gamma-InSe, [11-20] axis strained by -2.4%, remaining dimensions unchanged by HSE06+D3(BJ) => theoretical band gap 1.34 eV [lab value: unstrained InSe (γ, R3m): band gap = 1.25 eV (single crystal, 298 K, PL peak energy, exfoliated multilayer flake about 20 nm thick, photoluminescence)]
YFeAl2 (#63) by HSE12s (remark: doubtful: the cell isn't fully relaxed) => theoretical band gap 0.00 eV
Ti3Ru2Ga (P4/mmm), on the lattice of Ti3Fe2Ga by GGA-PBEsol => theoretical band gap 0.00 eV
BaMgTl2Cl6 (#148), in the unit cell of SrMgTl2Cl6 by DSH => theoretical band gap 6.38 eV
BaO3 (#41) by PBE0+SOC => theoretical band gap 5.22 eV
Ag3PS4 (#31), +1% equibiaxial strain in (100) by GW (G0W0 from r²SCAN) => theoretical band gap 2.07 eV [lab value: unstrained Ag3PS4 (Pmn21): optical gap = 2.43 eV (at room temperature, by diffuse reflectance)]
Sr3Mg3N2Sb2 (#69) by DFT-LDA => theoretical band gap 0.00 eV
NbTe2Br2 (P-1), +4.5% biaxial strain in the (001) plane, other dimensions held by M06-HF => theoretical band gap 5.96 eV
Mg4Ag5PdSn2 (#8) by GGA-PBEsol => theoretical band gap 0.00 eV
Mg3HgS4 (#215), at p = 3 GPa by HSE => theoretical band gap 3.15 eV
Cd4Se3Te (#6) by HSE => theoretical band gap 1.22 eV
CaAl2Ge2 (#12) by HSE => theoretical band gap 0.00 eV